Simulation summary

rubidium yttrium thallium selenide RbY2TlSe4 (space group #187), +1% biaxial strain in the (11-20) plane | r²SCAN (remark: doubtful) | conduction-band effective mass 0.73 mₑ
CoAg6Al (space group P4/mmm), +2.25% biaxial strain in the (001) plane | WC | N(E) within ~0.4 eV of EF 0.607 states/eV per atom | largest atomic spin magnetic moment 1.730 μ_B
calcium iron nickel silicide CaFeNiSi2 (space group #119), -3% biaxial strain in the (001) plane | WC | V/N 14.3 A^3/atom
Ir3Rh5 (space group P4/mmm) | r²SCAN-L | N(E) within ~0.2 eV of EF 1.181 states/eV per atom
Sc2CoGa2 (space group Amm2) | r²SCAN | ΔEf -0.52 eV/atom
silver indium antimonide AgIn2Sb (space group #123) | PBEsol | N(E) within ~0.2 eV of EF 0.420 states/eV per atom | average band velocity magnitude at EF 10.76 10⁵ m/s
copper gallium bromide CuGaBr4 (space group #82) | optB88-vdW (remark: doubtful: it relaxed to a cell whose proportions differ from the given one's by over 8%) | V/N 28.6 A^3/atom
AgH4WNSe4 (space group #82), on the lattice of AgH4WNS4 | rev-vdW-DF2 | conduction-band effective mass 2.46 mₑ
Sr4N2BrI (space group #166) | r²SCAN | V/N 25.9 A^3/atom
Ti-In-Bi compound Ti6InBi (space group #200) | r²SCAN | computed energy band gap 0.00 eV
Cd-Sc-Pd-Ni compound CdScPdNi (space group #216) | HSE06 | ΔEf -0.57 eV/atom
niobium pentoxide (space group #55) | PBEsol | V/N 17.2 A^3/atom; vs experimental value: Nb2O5 (C2/c): volume 11.91 Å³/atom (diffraction)